* BK₃P₂ (C2/c, no. 15), (110) face, 18.5 Å film: DFT-HSE06 calculated E_g (direct) 2.140 eV
* CrGe₂LiO₆ (C2/c, no. 15): r2SCAN+rVV10 maximum local spin moment 2.510 μ_B; vs lab value: CrGe2LiO6 (monoclinic pyroxene, low-temperature, P21/c): ordered moment = 2.33 μB (powder, for Cr, neutron diffraction)